DFT results

Formula, Space group, Method, V/N [Å³/atom], measured
Rb2PdTeSe, No. 44, PBEsol, 31.5, -
InGaAlBAsN3, P1, PET-MAD-S 1.6 (machine-learned potential), 12.6, -
SrMnGe, No. 129, PBEsol, 23.8, volume 24.26 Å³/atom (diffraction)
CaCuP, No. 194, HSE06, 18.6, -